{"formula": "Pt2TiAl", "sg": "Fm-3m", "xc": "PBE", "density ρ [g/cm3]": 12.45, "decomposition energy ΔE_d (compound minus competing phases) [meV atom⁻¹]": 60, "cohesive energy (E_coh) [eV atom⁻¹]": 5.87, "density of states at the Fermi level [per eV per atom]": 0.82}
{"formula": "β-lithium beryllium silicate", "xc": "G₀W₀@r2SCAN, before the exciton", "calculated G₀W₀ quasiparticle gap (excitonic effects neglected) [eV]": 9.79}
{"formula": "Ge, doped with 10^18.5 cm⁻³ Ga, grown at 700 °C", "xc": "VASP (PBEsol with hybrid band edges)", "remark": "in holes, at the solubility limit", "log10 of the doping limit per cubic centimeter": 20.49}
{"formula": "1.65-µm-thick Al3GaAs4 layer doped at 1 × 10¹⁵ cm⁻³", "xc": "band-to-band tunnelling in the simulated diode, from HSE06-matched PBE bands", "remark": "an upper limit", "log₁₀ tunnelling current density at breakdown [A/cm²]": -20}
{"formula": "NaCl-type indium(II) selenide", "case": "(331) slab", "xc": "PBE", "electron work function [eV]": 4.2, "experiment": "InSe (R3m): work function 4.5 eV ((001) face, XPS secondary-electron cutoff)"}
{"formula": "Er2NiSb2", "sg": "No. 160", "xc": "PBEsol", "formation enthalpy [eV atom⁻¹]": -1.0}
{"formula": "ZrPd2", "sg": "C2/m", "case": "no spin", "xc": "r2SCAN", "volume per atom [Å³ per atom]": 17}
{"formula": "NaAlSe2", "sg": "No. 140", "xc": "r2SCAN", "formation enthalpy [eV atom⁻¹]": -1.2}